Simulation summary

Formula; Symmetry; Case; observed; Theory; Mean atomic volume [A^3/atom]
trigonal cesium lithium chromium fluoride (Cs2LiCrF6); P-3m1; -; -; MS-B86bl; 19.0
Ta6Mo; I4/mmm; -; -; EAM (force field); 17.6
PdNi3GeSi3; R3; -1% uniaxial strain along [11-20]; -; r²SCAN; 12.3
tetragonal dimanganese boride (Mn2B); I4/mcm; -; volume 9.29 Å³/atom (diffraction); vdW-DF2; 9.1